Simulation summary

Q: What does SevenNet-0 (machine-learned potential) give for SnCd2Se2Te in P3m1?
A: The volume per atom is 26 Å³/atom.

As measured, AlSb (F-43m) has a volume of 28.86 Å³/atom (diffraction).
Task: estimate the DFT (PBEsol) result for aluminium antimonide.
Answer: volume per atom 29 Å³/atom